Simulation summary

[DFT-LDA] TaNb3P4 (C2), +1% uniaxial strain along [100]: energy relative to the unstrained structure = 1.938 meV atom⁻¹, longitudinal stress in uniaxial tension (+) or compression (−) = 4.015 GPa
[DFT-LDA] Sn₃BaO₄ (No. 8), using the PbSn₃O₄ cell parameters: computed min. direct gap = 0.924 eV
[r²SCAN+D3(BJ)-ATM] ordered Ca₀.₅Sr₀.₅TiO₃ (No. 38), -1% (001) biaxial strain: hole eff. mass (directional harmonic avg.) = 1.228 m₀, energy relative to the unstrained structure = 2.837 meV atom⁻¹, average in-plane normal stress (+ tensile, − compressive) = -3.940 GPa
[PBE+D3(BJ)] CaBrCl (P2/m): atomic volume = 29.7 Å^3/atom
[r²SCAN] ordered In₀.₆Ga₀.₄As (No. 160), +1.6% (112̄0) biaxial strain: energy relative to the unstrained structure = 5.015 meV atom⁻¹, average in-plane normal stress (+ tensile, − compressive) = 1.937 GPa
[GGA-PBEsol] Bi₂Mn₂Ba (No. 139), using the BaMn₂Sb₂ cell parameters (remark: doubtful): electronic DOS in a window of about ±0.2 eV centered on the Fermi energy = 0.189 states/eV per atom
[PET-OMat-S (machine-learned potential)] HfTaCSi (R3m): ΔH_f = -0.58 eV atom⁻¹
[GGA-PBE] ordered Ga₀.₇₅Al₀.₂₅P₀.₇₅As₀.₂₅ (No. 8), +1.5% (010) biaxial strain: atomic volume = 22.3 Å^3/atom
[GGA-PBE] SnHfO₄ (No. 65), -0.8% (100) biaxial strain: static ε_r = 17.3
[GGA-PBE] NiCo₂Mo (No. 25) (remark: doubtful): largest local spin magnetic moment μ_spin = 1.364 μB
[GGA-PBE] tennantite (Cu₁₂As₄S₁₃), -1% (001) biaxial strain: electronic DOS in a window of about ±0.4 eV centered on the Fermi energy = 0.334 states/eV per atom
[GGA-PBE] tetragonal SnK₂Cl₆: atomic volume = 30.3 Å^3/atom [experimental value: volume 27.61 Å³/atom (diffraction)]
[GGA-PBE] YCoGa5 (P4/mmm): lattice parameter along the a axis = 4.229 Å, lattice parameter c = 6.834 Å, crystal density = 6.747 g/cc, mean nearest-neighbour distance = 2.623 Å [experimental value: a = 4.213, c = 6.793 Å (HoCoGa5-type tetragonal, single crystal, 296 K, single-crystal X-ray diffraction)]
[GGA-PBE] Ta2Nb2CN3 (P3m1), +1% biaxial strain in the (0001) plane: lattice parameter along the a axis = 3.036 Å, lattice parameter c = 11.04 Å, crystal density = 11.35 g/cc, mean nearest-neighbour distance = 2.210 Å, shortest Ta–X distance (X in the first shell) = 2.200 Å, longest center-to-vertex distance in the Ta coordination polyhedron = 2.268 Å
[PBEsol+D3] ilmenite SnCdO₃: hole eff. mass (directional harmonic avg.) = 2.355 m₀
[GGA-PBE] ordered Hf₀.₅Zr₀.₅SiO₄ (No. 47) (remark: without LO-TO splitting): highest optical phonon frequency at Γ = 904 cm⁻¹ [experimental value: Hf0.5Zr0.5SiO4 (alloy, I41/amd): highest zone-centre phonon 1014 cm⁻¹ (Raman spectroscopy)]